Computed values

r2SCAN+D4 gives BeCd₅Se₂Te₄ (P3m1) a formation energy of -0.54 eV/atom.
DFT (PBEsol) gives TiS₂ (P4₂/mnm) (at a pressure of 4 GPa) a volume of 18.2 Å³/atom. In the lab, TiS2 (C2/m) at ambient pressure shows a volume of 39.12 Å³/atom (diffraction).
r2SCAN meta-GGA gives BeZnCd₂S₂Se₂ (Pm) a formation energy of -0.87 eV/atom.
HSE06 hybrid DFT predicts that V₂SiO₅ (I4₁/amd) has a magnetic moment of 0.50 μB/atom.
DFT-LDA gives Hf3SnO8 (P-43m) a volume of 10.6 Å³/atom.
PET-OMat-S (machine-learned potential) predicts that RuPdSi₂ (Pmc2₁) has a lowest optical phonon at the zone centre (negative if imaginary) of 106.7 cm⁻¹.
rSCAN gives ordered NiGa₀.₅Al₀.₅ (P6₃/mmc) a volume of 12.7 Å³/atom.
GW (G₀W₀@HSE06) predicts that MgO₂ (Pa3̄) has a calculated band gap of 8.50 eV. In the lab, MgO2 (Pa-3) shows an optical gap of 4.41 eV (nanostructure, UV-Vis absorption).
r2SCAN meta-GGA gives Pb₂Ge₃C (Cm) (at a pressure of 2 GPa) a lowest optical phonon at the zone centre (negative if imaginary) of 41.20 cm⁻¹.
r2SCAN meta-GGA predicts that CoWN₂ (P6₃mc) (remark: not the ground state) has a magnetic moment of 0.67 μB/atom.
AM05 gives RhPdO2 (R-3m) (-3% uniaxial strain along [11-20]) a lowest optical phonon at the zone centre (negative if imaginary) of 139.3 cm⁻¹.
r2SCAN meta-GGA gives CsLiTe (P6̄m2) an electron effective mass of 0.32 m_e.